First-principles data

When cubic Laves phase GdIr₂ is calculated with rVV10, the E_f is -0.8 eV/atom. When it is measured, the formation enthalpy is -210 kJ/mol, or -0.71 eV/atom (powder, direct synthesis calorimetry). We ran BEEF-vdW, with its ensemble's spread on C15 LaPt₂ [Fd3̄m, No. 227] and found that its E_f is -1.1 eV/atom. When lithium gallate [Pna2₁, No. 33] (based on the r2SCAN crystal structure) is calculated with an optimally tuned hybrid with spin-orbit coupling, the calculated minimum direct band gap is 6.43 eV. In experiments on it, the band gap is 5.6 eV (orthorhombic). When C15 ScCo₂ is calculated with BEEF-vdW, the Sc spin moment is 0.32 μ_B and the Co spin moment is 1.28 μ_B. When zinc gallate spinel is calculated with PBE, the elastic constant C33 is 234 GPa, the elastic constant C44 is 106 GPa and the elastic constant C66 is 106 GPa. We ran revPBE+D3 on lithium azide [C2/m, No. 12] and found that its cell parameter a is 5.569 Å, its lattice parameter b is 3.294 Å, its c is 4.980 Å and its lattice parameter β is 106.85 °. In experiments on LiN3 (C2/m), a = 5.627, b = 3.319, c = 4.979 Å (on the paper's own axes). When Nb2AlC MAX phase [P63/mmc] is calculated with r2SCAN, the compression modulus is 186 GPa. Experiment gives it a bulk modulus of 209 GPa (MAX phase). When NaCl-type ytterbium monoselenide is calculated with HSEsol, the compression modulus is 53 GPa. Experimentally, it has a bulk modulus of 61 GPa. When Zr5Pb3 [P63/mcm] is calculated with PET-OMat (a learned potential that was trained on PBE), at its own relaxed structure and not DFT's, the volume per atom is 24 A^3/atom. In experiments on it, the volume is 23.04 Å³/atom (diffraction). When rocksalt chromium nitride [Fm3̄m, No. 225] is calculated with HSEsol, the elastic constant C33 is 681 GPa, the elastic constant C44 is 179 GPa and the elastic constant C66 is 179 GPa. When sodium sulfite [P3̄, No. 147] is calculated with B3LYP, the calculated minimum direct band gap is 7.05 eV. When orthorhombic lithium thioindate is calculated with rVV10, the calculated VBM–CBM gap is 2.0 eV. Experiment gives it a band gap of 3.54 eV (single crystal). We ran RPBE on CaCu5-type lanthanum pentanickel [P6/mmm, No. 191] and found that its Ni spin moment is 0.40 μ_B. When rutile tin dioxide [P4₂/mnm, No. 136] is calculated with PBE+D3, the cell parameter a is 4.794 Å and the c is 3.230 Å. When SnO2 (P42/mnm) is measured, a = 4.736, c = 3.187 Å (diffraction). When Ag₂In₂GeSe₆ [Cc, No. 9] is calculated with r2SCAN0, the cell parameter a is 12.841 Å, the lattice parameter b is 7.596 Å, the c is 12.778 Å and the lattice parameter β is 109.28 °. Measurements on it find a = 12.692, b = 7.492, c = 12.644 Å (on the paper's own axes). When ε-tellurium tetraiodide is calculated with r2SCAN0, the calculated VBM–CBM gap is 3.4 eV. We ran BLYP on C14 zirconium dialuminide and found that its E_f is -0.5 eV/atom. In experiments on it, the formation enthalpy is -40.8 kcal/mol (298 K). We ran rVV10 on ZnCr₂Se₄ [Fd3̄m, No. 227] and found that its volume per atom is 22 A^3/atom. When monoclinic WO3 [P21/c] is calculated with LDA, the cell parameter a is 7.391 Å, the lattice parameter b is 7.393 Å, the c is 10.553 Å and the lattice parameter β is 133.82 °. Measurements on it find a = 7.297, b = 7.528, c = 7.68 Å (monoclinic, powder, P21/n setting, XRD Rietveld refinement, on the paper's own axes). We ran r2SCANh on Heusler Co2FeGe [Fm-3m] and found that its volume per atom is 12 A^3/atom. We ran revPBE on ThO2 [Fm-3m] and found that its volume per atom is 15 A^3/atom. In the lab, it shows a volume of 14.63 Å³/atom (diffraction). When InVO4 [Cmcm] is calculated with HSEsol, the E_f is -2.2 eV/atom. When α-antimony trioxide is calculated with PBE, the E_f is -1.3 eV/atom. As measured, it has a formation enthalpy of -1440.6 kJ/mol for Sb4O6 (cubic, 298 K). When CsDyZnTe₃ [Cmcm, No. 63] is calculated with rev-vdW-DF2, the volume per atom is 35 A^3/atom. As measured, it has a volume of 35.46 Å³/atom (153 K, diffraction). When AlVTe₂O₈ [P2₁/c, No. 14] is calculated with r2SCANh, the calculated VBM–CBM gap is 3.9 eV. In the lab, it shows a band gap of 2.9 eV (UV-vis diffuse reflectance). When lanthanum calcium oxyborate [Cm, No. 8] is calculated with HSE06+D3, the calculated minimum direct band gap is 6.18 eV. When zincblende boron nitride is calculated with r2SCAN+D3, the isotropic shear modulus is 409 GPa, the E_iso is 913 GPa, the isotropic Poisson ratio ν is 0.116, the elastic constant C11 is 831 GPa, the elastic constant C12 is 179 GPa and the elastic constant C13 is 179 GPa. As measured, it has a shear modulus of 405 GPa (cubic (c-BN)), a Young's modulus of 909 GPa (single crystal), a Poisson's ratio of 0.12 (single crystal, dense-aggregate value from single-crystal elastic constants), a C11 of 820 GPa (cubic (c-BN)) and a C12 of 190 GPa (cubic, 298 K). We ran r2SCAN on Sm2O3 [C2/m] and found that its volume per atom is 15 A^3/atom. Experiment gives it a volume of 14.97 Å³/atom (diffraction). We ran r2SCAN on BaMn₂P₂ [I4/mmm, No. 139] and found that its isotropic shear modulus is 36.2 GPa, its E_iso is 88.9 GPa, its isotropic Poisson ratio ν is 0.229, its elastic constant C11 is 126 GPa, its elastic constant C12 is 14.1 GPa and its elastic constant C13 is 30.8 GPa. When K₂CuIn₃Se₆ [C2/c, No. 15] is calculated with B3LYP, the volume per atom is 32 A^3/atom. As measured, it has a volume of 28.88 Å³/atom (293 K, diffraction). We ran RPBE on alpha-alumina and found that its elastic constant C33 is 436 GPa, its elastic constant C44 is 122 GPa and its elastic constant C66 is 143 GPa. Experimentally, it has a C33 of 490.2 GPa (corundum, single crystal, 298 K), a C44 of 146 GPa (sapphire (corundum), 298 K) and a C66 of 168 GPa (corundum, single crystal, adiabatic). We ran r2SCAN+D4 on C15 GdRh₂ and found that its E_f is -0.7 eV/atom. In the lab, GdRh2 (Fd-3m) shows a formation enthalpy of -196 kJ/mol (give or take 0.017, by direct synthesis calorimetry).